Simulation summary

CrFe<sub>3</sub>O<sub>6</sub> [R32, rhombohedral] by r²SCAN+U → volume per atom 10.0 Å³ per atom
Cr<sub>3</sub>PbTlSe<sub>6</sub> [C2, monoclinic] by r²SCAN fit to orders, Monte Carlo → Curie temperature from exchange parameters fitted to energies of magnetic configurations 138 K
Ni<sub>3</sub>La<sub>2</sub>As<sub>4</sub> [C222, orthorhombic] by DFT (r2SCAN) → formation energy per atom -0.97 eV/atom
YF<sub>3</sub> [P6<sub>3</sub>/mmc, hexagonal] by hybrid DFT (HSE06) → formation energy per atom -4.25 eV/atom; vs measured: YF3 (Pnma): formation enthalpy = -1718.8 kJ/mol (298 K)
cubic perovskite TcSrO<sub>3</sub>, j: 0.2, double counting: following, kelvin: 600 by PBEsol+DMFT at 600 K with J = 0.2 eV, paramagnetic → paramagnetic DMFT band gap 0.0 eV, DMFT mass enhancement 1.5, DMFT electronic specific heat coefficient per formula unit 12.9 mJ/(mol K²), largest long-lived local moment along one axis in paramagnetic DMFT 0.6 μB, largest instantaneous local magnetic moment along one axis from DMFT 1.68 μB
RuTiMn<sub>2</sub>O<sub>6</sub> [R3, rhombohedral] by hybrid DFT (HSE06) → bandgap calculated with the HSE06 hybrid functional 1.27 eV
TmNi2B2 [C2/c] by DFT (PBE) → modulus of rigidity (G) 68.1 GPa, E 180 GPa
BeIr<sub>2</sub>EuSi [I4mm, tetragonal] by DFT (PBE) → volume per atom 16.7 Å³ per atom
YPdAs [P63mc] by DFT (r2SCAN) → compression modulus 108 GPa
Be<sub>2</sub>WC<sub>2</sub> [P6<sub>3</sub>/mmc, hexagonal] by r²SCAN+rVV10 → formation energy per atom -0.23 eV/atom
SnTl<sub>2</sub>Cl<sub>6</sub> [Fm-3m, cubic] by r²SCAN+rVV10 → volume per atom 26.7 Å³ per atom; vs measured: volume = 27.53 Å³/atom (diffraction)
Sn<sub>4</sub>Ni<sub>2</sub>Mg [I4/mcm, tetragonal] by r²SCAN+rVV10 → volume per atom 20.8 Å³ per atom
BePd<sub>3</sub>Ti<sub>3</sub>Si<sub>2</sub> [P-62m, hexagonal] by DFT (r2SCAN) → modulus of rigidity (G) 92 GPa, E 234 GPa
K3GaAs2 [Ibam] by HSEsol → theoretical E<sub>g</sub> (direct) 1.22 eV, density 3.02 g cm⁻³, formation energy ΔE<sub>cp</sub> relative to the most competing phases -15 meV atom⁻¹
ZnLiBN<sub>2</sub> [I-4m2, tetragonal] by DFT (r2SCAN) → formation energy per atom -0.72 eV/atom
Mn<sub>2</sub>NiHgO<sub>6</sub> [R-3, rhombohedral] by DFT (PBE) → magnetic moment 0.00 μB per atom
Tb2NiAl6 [I4/mmm] by DFT (r2SCAN) (remark: 4f moments left out; the magnetic order is undecided) → magnetic moment 0.06 μB per atom
KMnO2 [Pmmn] by r²SCAN+rVV10 → magnetic moment 0.00 μB per atom
LuK<sub>3</sub>Br<sub>6</sub> [R3, rhombohedral] by hybrid DFT (HSE06) → theoretical band gap 5.80 eV
YGeTe [P4/nmm] by r²SCAN+rVV10 → density 6.37 g cm⁻³, formation energy ΔE<sub>cp</sub> relative to the most competing phases 133 meV atom⁻¹, E<sub>coh</sub> per atom 4.67 eV/atom, D(E<sub>F</sub>) 0.47 per eV per atom
MnGeTeO<sub>6</sub> [P4<sub>2</sub>nm, tetragonal] by DFT (r2SCAN) → density 6.01 g cm⁻³, formation energy ΔE<sub>cp</sub> relative to the most competing phases 136 meV atom⁻¹, E<sub>coh</sub> per atom 4.44 eV/atom, D(E<sub>F</sub>) 0.15 per eV per atom
Pt<sub>2</sub>YLi<sub>2</sub>As<sub>2</sub> [R-3m, rhombohedral] by DFT (r2SCAN) → formation energy per atom -0.99 eV/atom
AgSrPoF [P4/nmm, tetragonal] by r²SCAN+rVV10 → magnetic moment 0.00 μB per atom
VTlNa<sub>2</sub>Se<sub>4</sub> [I-42m, tetragonal] by hybrid DFT (HSE06) → theoretical E<sub>g</sub> (direct) 1.63 eV